Computed values

CuBO₂(110) surface (I-42d, no. 122), 15.2 Å film by DFT-PBEsol -> E_vac − E_CBM 3.82 eV
LaY₂Ga₃N₆ (C2, no. 5) by RS-DDH -> calculated band-gap energy 3.59 eV
Ag₂RuBr₆, atomically thin sheet by DFT-PBEsol -> maximum local spin moment 0.967 μB
CoSn2 (I4/mcm), Au substituting for Co, 1 in 8 by DFT-r2SCAN -> substitution energy E_sub 0.20 eV
La₂PtGe₃ (Pmm2, no. 25), K_La (next to 8 Ge and 4 Pt), 1 in 8 by BEEF-vdW -> mean density of states in a window of roughly ±0.4 eV centred on EF 0.464 states/eV per atom
SnSi₅Ge₆ (P2, no. 3), Siᵢ⁰, 24-atom cell by SOGGA11 -> maximum local spin moment 0.000 μB
MnIr₃Al₂ (P4/mmm, no. 123), Pb_Al, 1 in 8 by DFT-PBEsol -> mean density of states in a window of roughly ±0.4 eV centred on EF 0.404 states/eV per atom, net spin magnetic moment per cell 0.100 μB, maximum local spin moment 3.656 μB
Al₂VO₅(010) surface (Cmcm, no. 63), 9.3 Å film by DFT-PBEsol -> surface energy γ 1.10 J/m2
Hf₂MoO₆ (C2/m, no. 12) by DFT-PBEsol -> reflectivity R(λ = 589 nm) 20.87 %, refractive index at 589 nm 2.660, optical constant k at λ = 589 nm 0.223, refractive index at 193 nm 2.463, optical constant k at λ = 193 nm 1.005
Ni₂Zr₂Ge₃(110) surface (Cmcm, no. 63), 7.6 Å film by DFT (LDA) -> mean density of states in a window of roughly ±0.2 eV centred on EF 0.720 states/eV per atom
MoAs2 (Cmc21), (110) surface, 9.3 Å film by DFT-PBEsol -> mean density of states in a window of roughly ±0.2 eV centred on EF 0.636 states/eV per atom
PtNiCu₂ (I4/mmm, no. 139), Ni_Cu⁰, 32-atom cell by DFT-HSE06 (remark: doubtful) -> net spin magnetic moment per cell 9.206 μB
BaAu2Sn (P63/mmc), In substituting for Sn, 1 in 8 by DFT-r2SCAN -> mean density of states in a window of roughly ±0.4 eV centred on EF 0.458 states/eV per atom
Cu2Sb-type MnAlGe (P4/nmm) by DFT-r2SCAN -> mean density of states in a window of roughly ±0.4 eV centred on EF 0.357 states/eV per atom, electron spin polarization in an energy window around EF 25.97 %, maximum local spin moment 2.373 μB; vs experimental value: ordered moment 1.4 μB (powder, for Mn, neutron diffraction)
La3Ag2Al4, (001) film, about 8 Å thick (on the ordered crystal's own axes), with Mg for the outermost Al by DFT-PBEsol -> mean nearest-neighbour (NN) spacing 2.885 Å, out-of-plane distance between the outermost atoms 6.241 Å, separation between a replacement atom and the closest atom in the rest of the thin film 2.782 Å
WRu₃(100) surface (I4/mmm, no. 139), 5.7 Å film by AM05 (remark: doubtful: it includes the strain energy of another functional's geometry) -> surface energy γ 3.69 J/m2